Calculated properties

## B3 MgTe, uniaxial [001] strain of +2%
DFT (PBEsol) results
volume per atom: 34 Å³/atom
lab value: unstrained MgTe (P63mc): volume 32.42 Å³/atom (diffraction)

## Ag2SbTe [P-6m2]
DFT (r2SCAN) results
N(E) within ~0.2 eV of EF: 0.495 states/eV per atom
Drude plasma energy ħω_p averaged over directions: 6.422 eV
Drude plasma frequency for light polarized in the basal plane: 6.085 eV
intraband plasma frequency ωp (E ∥ c): 7.048 eV
(ρλ)_avg over directions: 11.34 10⁻¹⁶ Ω m²
ρ0λ within the basal plane: 12.42 10⁻¹⁶ Ω m²

## Mg4TeSe3 [Pm-3m]
DFT (PBEsol) results
optical birefringence (extraordinary minus ordinary): 0.000

## TiV₃In₂C₂ [P3m1]
optB88-vdW results
formation energy per atom: -0.5 eV per atom

## Pb₃SnS₄ [R3̄m], under biaxial strain of +1.2% in the (0001) plane
HISS results
volume per atom: 26 Å³/atom

## W₃S₅Te [Cm]
DD-PBE0 results
theoretical band-gap energy: 1.2 eV

## Ir₃Ru [Imm2]
SevenNet-0 (machine-learned potential) results
formation energy per atom: 0.0 eV per atom

## LaNi₂B₂ [C2/c]
DFT (PBEsol) results
N(E) within ~0.2 eV of EF: 0.507 states/eV per atom
arithmetic mean of the Voigt and Reuss shear moduli: 51.33 GPa
Hill Young's modulus EH: 139.0 GPa
Poisson's ratio (Voigt–Reuss–Hill average): 0.354
longitudinal wave speed cL in a polycrystal: 5.616 km/s
transverse acoustic velocity vT in polycrystalline form: 2.669 km/s

## TiTaNb [I4mm]
DFT (PBEsol) results
lowest optical-branch frequency at the BZ center (negative for an imaginary mode): 146.1 cm⁻¹

## TaMo₃ [P2/m]
PBEsol+DMFT results
theoretical band-gap energy: 0.0 eV

## Cs₂GaCl₅ [I4mm], constrained to the Cs₂InCl₅ lattice
DD-r2SCANH results
theoretical minimum vertical band gap: 7.315 eV

## W₄Rh [R3̄m]
HSE12s results
N(E) within ~0.2 eV of EF: 0.980 states/eV per atom

## FeCuN [P4/nmm], at 8 GPa
hybrid DFT (HSE06) results
net magnetization: 1.4 μ_B/atom

## TiV₂Si₂C₅ [P3m1]
r2SCAN-L results
formation energy per atom: -0.1 eV per atom

## orthorhombic LaLuO₃, uniaxial ε_[100] = +2%, ε⊥ = 0
PET-OMat-S (machine-learned potential) results
total energy per atom referenced to zero strain: 4.559 meV per atom
applied uniaxial stress (σ > 0 for tension): 4.920 GPa

## CsKF₂ [R3̄m], constrained to the RbKF₂ lattice
hybrid DFT (HSE06) results
theoretical band-gap energy: 8.0 eV

## Cu2AlBSe4 [I-4], +3% uniaxial strain along [001], other dimensions held
hybrid DFT (HSE06) results
mean nearest-neighbor separation: 2.228 Å
shortest Al–X distance (X in the first shell): 2.424 Å
maximum distance from Al to its first-shell neighbors: 2.424 Å

## CsRb₄Cl₅ [Immm]
TASK results
electron effective mass: 0.47 m0

## XeF₂ [I4/mmm]
DFT (LDA) results
remark: without LO-TO splitting
maximum zone-center phonon frequency (no LO-TO splitting): 495 cm⁻¹

## Rb₂NbSeI₂Br₃ [Fmm2]
hybrid DFT (HSE06) results
remark: doubtful
electron effective mass: 1.34 m0

## Cs₂Ag₂TiSe₄ [C222]
rMS-RPBEl results
electron effective mass: 0.97 m0

## B₂PAs [P4̄m2], under biaxial strain of -0.75% in the (100) plane
DD-r2SCANH results
theoretical band-gap energy: 1.8 eV

## K₂YBiSe₄ [P2/m]
DFT (PBEsol) results
remark: doubtful
harmonic mean of the directional hole effective masses: 0.852 m0

## In₄TeSeS₂ [R3m]
PET-MAD-S 1.6+D3(BJ) (machine-learned potential) results
bulk elastic modulus: 30 GPa